Simulation summary

rhombohedral YTlTe2 [R-3m]; HSE06@PBE; calculated band gap 0.88 eV
tetragonal Al3PN2 [I-4m2]; r2SCAN; calculated band gap 0.56 eV
half-Heusler LiMgP; LDA; calculated band gap 1.39 eV; vs experiment: band gap 2.3 eV (cubic MgAgAs type (C1b, half-Heusler), powder, 300 K, UV-Vis diffuse reflectance)
2H-CuYO2; r²SCANh; calculated band gap 3.75 eV; vs experiment: CuYO2 (phase not stated): optical gap 3.5 eV
T2-MgAl2C2; PBE0@PBE; calculated band gap 3.11 eV
ferroelectric LiNbO3 [R3c], at 4 GPa; LAK; calculated band gap 3.94 eV; vs experiment: LiNbO3 (R3c) at ambient pressure: band gap 4.0 eV (approximate)
hexagonal VTaCP [P-6m2]; r2SCAN; calculated band gap 0.00 eV
trigonal ordered ZnS0.5Te0.5 [P3m1], -1% biaxial strain in the (0001) plane; GLLB-SC; calculated band gap 0.78 eV; vs experiment: unstrained ZnS0.5Te0.5 (alloy): band gap 2.36 eV
antifluorite K2Se [Fm-3m]; PBE; calculated band gap 2.11 eV
cubic BeTe [F-43m], at 6 GPa; GW (G₀W₀@LDA); calculated band gap 2.54 eV; vs experiment: BeTe (F-43m) at ambient pressure: band gap 2.8 eV
AlB2-type VB2 [P6/mmm]; LDA (VWN); calculated band gap 0.00 eV; vs experiment: band gap 0 eV (a metal, no gap)
tetragonal ordered Mg0.5Zn0.5Te [P-4m2], +1% biaxial strain in the (001) plane; WC; calculated band gap 1.45 eV
trigonal GaAl2Sb3 [P3m1]; HSE06@PBE; calculated band gap 1.13 eV
tetragonal AlBAs2 [P-4m2]; PBE; calculated band gap 0.63 eV
half-Heusler HfPdSn [F-43m]; GW (G₀W₀@PBE); calculated band gap 0.70 eV
monoclinic YScTa2O8 [P2]; LDA; calculated band gap 4.10 eV
cubic Li2PdIn [F-43m]; rev-vdW-DF2; calculated band gap 0.00 eV
tetragonal SnZrSe4 [I-4], on the lattice of SnGeSe4; LDA; calculated band gap 0.69 eV
rhombohedral NaLaO2 [R-3m]; LDA; calculated band gap 4.04 eV
TaC2 [P6/mmm], on the lattice of TaB2; TPSS; calculated band gap 0.00 eV
cubic CsCdCl3; PBEsol; calculated band gap 1.63 eV; vs experiment: CsCdCl3 (P63/mmc): optical gap 4.75 eV (optical absorption)
geikielite (MgTiO3); PBE; calculated band gap 3.57 eV; vs experiment: band gap 3.7 eV (298 K)
zinc-blende ZnO, +4.5% biaxial strain in the (111) plane, other dimensions held; PBE+D3; calculated band gap 0.43 eV; vs experiment: unstrained ZnO (zinc blende, F-43m): band gap 3.27 eV
tetragonal Li2CAs2 [I4/mmm]; HSE06; calculated band gap 1.15 eV
tetragonal B3N2As [I-4m2], -2% uniaxial strain along [100]; GFN1-xTB (tight binding); calculated band gap 2.75 eV
cubic BaF2 [Fm-3m]; GLLB-SC; calculated band gap 12.67 eV; vs experiment: band gap 10.6 eV (probably a direct gap, at 298 K, by two-photon absorption)
zinc-blende AlAs [F-43m], -0.8% biaxial strain in the (111) plane; PBEsol; calculated band gap 1.28 eV; vs experiment: unstrained AlAs (F-43m): band gap 2.16 eV
cubic Li3Bi [Fm-3m]; GW (G₀W₀@LDA); calculated band gap 0.91 eV; vs experiment: band gap 0.7 eV (thermal gap)
cubic SrF2 [Fm-3m]; GW (G₀W₀@PBE); calculated band gap 10.18 eV
KNa3Cl4 [Pm-3m]; GW (G₀W₀@PBE); calculated band gap 7.74 eV
ZB GaAs, -2.4% uniaxial strain along [110]; HSE06@PBE; calculated band gap 1.06 eV; vs experiment: unstrained GaAs (F-43m): band gap 1.4 eV (300 K)
tetragonal ordered Hf0.5Zr0.5SiO4 [I-4m2]; HSEsol; calculated band gap 6.59 eV